Simulation summary

Task: estimate the PBEsol0 result for CuPt-ordered In0.5Al0.5P (space group R3m) (+2% [0001] uniaxial strain, lateral dimensions fixed).
Answer: calculated band gap 2.57 eV
In the lab, In0.5Al0.5P (zincblende random alloy, F-43m) shows a smallest direct gap of 2.6 eV (film, low-temperature optical absorption).

Q: What does revPBE0 give for MgO (space group P3m1)?
A: The calculated band gap is 6.03 eV.
When MgO (Fm-3m) is measured, the band gap is 7.7 eV (direct, optical).

Task: estimate the GW (G0W0@HSE06) result for ordered MgSe0.5Te0.5 (space group R3m).
Answer: calculated band gap 3.46 eV

Task: estimate the HSE06 result for Sc2InGa3N6 (space group P-3m1) (on the lattice of Sc2InAl3N6).
Answer: calculated band gap 2.68 eV

Q: What does HSEsol give for Hf4TiS6Se4 (space group P3m1)?
A: The calculated band gap is 0.89 eV.

Task: estimate the PBEsol+DMFT result for HfFeIrAl (space group F-43m).
Answer: calculated band gap 0.00 eV

Task: estimate the HSE06 result for BaP3 (space group C2/m) (+3% equibiaxial strain in (100), other strain components zero).
Answer: calculated band gap 1.23 eV

Task: estimate the r2SCAN result for HfAgNiAl (space group P63mc) (using the HfPdNiAl cell parameters).
Answer: calculated band gap 0.00 eV

Task: estimate the HSE06 result for ordered Hf0.25Zr0.5Ti0.25O2 (space group P-42m) (biaxial ε∥ = +0.5%, (100) plane).
Answer: calculated band gap 5.11 eV

Q: What does HLE17 give for Cd2Be3S2Te3 (space group R3m)?
A: The calculated band gap is 0.95 eV.

Q: What does B3LYP give for ordered In0.6Ga0.2Al0.2N (space group R3m) (biaxial ε∥ = +3%, (10-10) plane)?
A: The calculated band gap is 1.22 eV.

Task: estimate the HISS result for ordered Sn0.375Ge0.625 (space group P-4m2) (remark: doubtful).
Answer: calculated band gap 0.32 eV

Task: estimate the HSE06 result for L12 TiPd3 (space group Pm-3m) (biaxial ε∥ = +2%, (001) plane).
Answer: calculated band gap 0.00 eV

Q: What does B1WC give for MgGeZn2O4 (space group Pmm2) (on the lattice of MgSnZn2O4)?
A: The calculated band gap is 2.57 eV.

Q: What does HSE06 give for TiCuB (space group Cmcm)?
A: The calculated band gap is 0.00 eV.

Task: estimate the BLYP+D3(BJ) result for ordered Mg0.2Hg0.8Se (space group I-4m2) (using the MgHg4S5 cell parameters) (remark: doubtful: the gap is so narrow that the bands may be crossed or inverted).
Answer: calculated band gap 0.12 eV

Task: estimate the HSE06 result for Mg3SSe2 (space group Immm) (5 GPa).
Answer: calculated band gap 3.03 eV

Task: estimate the r²SCAN+rVV10 result for SrCd2N2 (space group P-3m1).
Answer: calculated band gap 0.00 eV

Task: estimate the PBEsol result for ZrRh2 (space group P63/mmc).
Answer: calculated band gap 0.00 eV

Q: What does HSE06 give for HfTaAsP (space group P-6m2)?
A: The calculated band gap is 0.00 eV.

Task: estimate the HSE06 result for NbRuPd (space group P63/mmc).
Answer: calculated band gap 0.00 eV

Task: estimate the HSE06 result for Au2AgGa (space group P4/mmm).
Answer: calculated band gap 0.00 eV

Task: estimate the HSE06 result for HfNbMo2 (space group Fm-3m).
Answer: calculated band gap 0.00 eV

Q: What does HSEsol give for KGaO2 (space group I-42d)?
A: The calculated band gap is 4.70 eV.

Q: What does RS-DDH+SOC give for LaAgMo2O8 (space group I-4) (5 GPa)?
A: The calculated band gap is 4.08 eV.

Q: What does PBEsol give for In3AlSe6 (space group R3) (-0.75% biaxial strain in the (0001) plane)?
A: The calculated band gap is 0.00 eV.

Q: What does HSE06 give for ordered AlP0.25As0.5Sb0.25 (space group I-4) (using the Ga4PAs2Sb cell parameters)?
A: The calculated band gap is 1.67 eV.

Task: estimate the PBEsol result for HgGaAlTe2SSe (space group P1).
Answer: calculated band gap 0.70 eV

Q: What does HSEsol give for Ga3NPSb (space group P3m1) (8 GPa)?
A: The calculated band gap is 0.00 eV.

Q: What does HISS give for TaNbAu3 (space group Cmcm)?
A: The calculated band gap is 0.00 eV.

Task: estimate the LDA result for Cd3S2Se (space group P-4m2).
Answer: calculated band gap 0.53 eV

Q: What does LDA give for zinc blende BeSe (space group F-43m) (biaxial ε∥ = -0.5%, (001) plane)?
A: The calculated band gap is 2.35 eV.
As measured, unstrained BeSe (F-43m) has a band gap of 4.2 eV.